Simulation summary

crystal; symmetry; system; theory; remark; result; observed
Ca2Pb3Ga3; P-4m2; -; PBEsol; -; density of states within about 0.2 eV of the Fermi energy 0.418 states/eV per atom; -
Sr2TiSnO6; P4/mmm; P = 4 GPa; rigid-ion Morse (force field); -; cell volume per atom 12.5 A^3/atom; -
TiCrSb2; P-3m1; -; PW91; doubtful; "density of states within about 0.2 eV of the Fermi energy 0.673 states/eV per atom; average band velocity magnitude at E_F 2.381 10⁵ m/s; spin polarization around the Fermi energy 5.66 %; max. atomic spin moment m_s 3.075 Bohr magnetons"; -
GdB3C3; R3m; -; PET-OMat-S (machine-learned potential); -; cell volume per atom 10.0 A^3/atom; -
ZrSiC2; Cm; -; LDA; -; hole effective mass (harmonic mean over directions) 0.767 mₑ; -
LiH; Fm-3m; -2.4% biaxial strain in the (111) plane; MACE-MPA-0 (machine-learned potential); -; cell volume per atom 7.6 A^3/atom; unstrained LiH (Fm-3m): volume 8.45 Å³/atom (diffraction)
BiAsSe2Te; R3m; -; PBE+D3(BJ); -; ΔE_f -0.23 eV/atom; -
MoSe2; -; sheet, +1% biaxial strain in its plane; LDA; -; calculated min. direct gap 1.539 eV; -
MoReS4; P-6m2; -; LDA; doubtful: it includes the strain energy of another functional's geometry; ΔE_f -0.78 eV/atom; -
GaCrP; P-62m; -; PBEsol; -; cell volume per atom 12.8 A^3/atom; -
WMoSe4; -; sheet, +2% biaxial strain in its plane; MACE-MPA-0 (machine-learned potential); without LO-TO splitting; highest Γ-point phonon frequency 310 cm⁻¹; -
Ga3Al2P5; Cm; -3% uniaxial strain along [100]; LDA; -; "lattice parameter along the a axis 12.32 Å; lattice parameter b 3.845 Å; c-axis length 9.363 Å; ρ 3.556 g/cc; mean nearest-neighbor separation 2.314 Å; minimum first-shell distance around P 2.308 Å"; -
Cu2CdSnO4; C2/m; biaxially strained by -2% in the (001) plane; PBEsol; -; "lattice parameter along the a axis 11.57 Å; lattice parameter b 3.177 Å; c-axis length 5.965 Å; ρ 6.454 g/cc; mean nearest-neighbor separation 1.905 Å; minimum first-shell distance around Cu 1.823 Å"; -
GaSb; -; biaxially strained by -4.5% in the (111) plane; RPBE; -; cell volume per atom 28.8 A^3/atom; -
Ti2Ta3Nb3C4; P3m1; -0.5% uniaxial strain along [0001]; optB88-vdW; -; cell volume per atom 13.8 A^3/atom; -
ZrS2; -; two-dimensional crystal, -1.5% uniaxial strain along the shortest lattice vector; r²SCAN; -; ionisation energy 6.71 eV; -
CoPt3GeSi3; Pm; at 4 GPa; PBE; -; density of states within about 0.2 eV of the Fermi energy 0.292 states/eV per atom; -
Hf6Mn8Fe8Si7; R3m; -; PBE; -; max. atomic spin moment m_s 2.010 Bohr magnetons; -
MgCdHF3; Cmcm; -; PBEsol; -; CBM effective mass 1.03 mₑ; -
NaTaSO2; P4/mmm; (110) in-plane biaxial strain of +2%, no out-of-plane cell relaxation; PBE; -; calculated min. direct gap 1.405 eV; -
WS3; P4/nmm; -; r²SCAN; doubtful: it relaxed to a cell whose proportions differ from the given one's by over 8%; cell volume per atom 30.2 A^3/atom; -
Ge7Si3; R3m; -; HSE06; -; calculated min. direct gap 1.107 eV; -
In2GaSb3; Imm2; +1.6% uniaxial strain along [010]; r²SCAN; -; cell volume per atom 33.0 A^3/atom; -
Ir3Te5Se; Cm; -; LAK; -; cell volume per atom 24.5 A^3/atom; -
KMnF3; P4/mmm; on the lattice of KFeF3; LDA (VWN); -; net magnetic moment μ 0.00 Bohr magnetons per atom; -
TaSnS4; Cmmm; -; PBE; -; density of states within about 0.2 eV of the Fermi energy 0.278 states/eV per atom; -
NaAgO; I4/mmm; +1% [001] uniaxial strain; PBE; without LO-TO splitting; highest Γ-point phonon frequency 483 cm⁻¹; -
rutile TiO2; P42/mnm; -1.5% biaxial strain in the (001) plane; PET-OMat-S (machine-learned potential); -; lowest optical phonon frequency at Γ (imaginary shown as negative) -107.9 cm⁻¹; -
CdZn3F8; C2/m; -; LDA; doubtful; hole effective mass (harmonic mean over directions) 2.167 mₑ; -
HfNiGeSi; Pmn21; biaxially strained by -1.2% in the (010) plane; PBEsol; -; "lattice parameter along the a axis 3.832 Å; lattice parameter b 5.781 Å; c-axis length 5.226 Å; ρ 9.693 g/cc; mean nearest-neighbor separation 2.421 Å; minimum first-shell distance around Ni 2.316 Å"; -
hexagonal close-packed Tl; -; -; LAK; -; density of states within about 0.2 eV of the Fermi energy 0.558 states/eV per atom; -
VTaCSi; R3m; -1% [0001] uniaxial strain; PBE; -; "lattice parameter along the a axis 3.050 Å; c-axis length 19.28 Å; ρ 8.720 g/cc; mean nearest-neighbor separation 2.225 Å; minimum first-shell distance around C 2.033 Å; longest C bond length in the first coordination shell 2.171 Å"; -